Computed values

Q: What does PBE0@PBE give for Na2CO3 (C2/m) (-1.5% biaxial strain in the (001) plane)?
A: The calculated minimum vertical band gap is 6.525 eV.

Task: estimate the GW (G0W0 from PBE) result for tetragonal ordered Al$_{0.5}$Ga$_{0.5}$As (P$\bar{4}$m2, no. 115) (biaxially strained by +1.6% in the (001) plane).
Answer: calculated minimum vertical band gap 1.576 eV

Q: What does PBE+D3 give for cubic K$_{2}$CuLaCl$_{6}$ (Fm$\bar{3}$m, no. 225) (pressurized to 2 GPa)?
A: The calculated minimum vertical band gap is 2.510 eV.

Q: What does DFT (PBE) give for monoclinic NaOH (+2.25% (010) biaxial strain, out-of-plane dimension fixed)?
A: The calculated minimum vertical band gap is 2.937 eV.

Q: What does PBE0 give for cubic CaSe (Fm$\bar{3}$m, no. 225)?
A: The calculated minimum vertical band gap is 5.082 eV.
As measured, it has a smallest direct gap of 4.9 eV (at an unstated temperature).

Q: What does PBE0 give for 1T-SnSSe?
A: The calculated minimum vertical band gap is 2.586 eV.

Task: estimate the vdW-DF2 result for tetragonal ordered Hf$_{0.5}$Zr$_{0.5}$O$_{2}$ (P$\bar{4}$m2, no. 115) (ε_[100] = -1%, uniaxial).
Answer: calculated minimum vertical band gap 4.272 eV

Q: What does HSEsol give for trigonal YbMg$_{2}$Sb$_{2}$ (P$\bar{3}$m1, no. 164) (remark: 4f levels left out)?
A: The calculated minimum vertical band gap is 2.000 eV.

Q: What does PBE+D3(BJ) give for ZrPtS4 (P2/m) (+2.4% uniaxial strain along [010], other dimensions held)?
A: The calculated minimum vertical band gap is 0.871 eV.

Q: What does hybrid DFT (HSE06) give for orthorhombic ordered ZnS$_{0.5}$Se$_{0.5}$ (Pmc2$_{1}$, no. 26)?
A: The calculated minimum vertical band gap is 2.963 eV.

Q: What does HSE06@PBE give for a 2D slab of Ga$_{4}$N$_{3}$Cl$_{3}$ (-2% uniaxial strain along the shortest lattice vector)?
A: The calculated minimum vertical band gap is 3.898 eV.

Task: estimate the GW (G0W0 from PBE) result for hexagonal CdS (P6$_{3}$/mmc, no. 194) (biaxially strained by +3% in the (11$\bar{2}$0) plane).
Answer: calculated minimum vertical band gap 0.838 eV
Measurements on unstrained CdS (hexagonal, P63mc) find a band gap of 2.42 eV.

Q: What does DFT (PBEsol) give for monoclinic GeSe$_{2}$O$_{6}$ (P2$_{1}$/c, no. 14)?
A: The calculated minimum vertical band gap is 4.058 eV.
When it is measured, the band gap is 5.27 eV (powder, optical diffuse reflectance).

Q: What does HSEsol give for Y2OTe2 (P-6m2)?
A: The calculated minimum vertical band gap is 1.517 eV.

Q: What does HSE06@PBE give for trigonal ordered MoS$_{0.25}$Se$_{1.75}$ (P3m1, no. 156) (biaxially strained by +0.5% in the (0001) plane)?
A: The calculated minimum vertical band gap is 1.547 eV.

Task: estimate the hybrid DFT (HSE06) result for PbHg2SeTe2 (Imm2).
Answer: calculated minimum vertical band gap 0.857 eV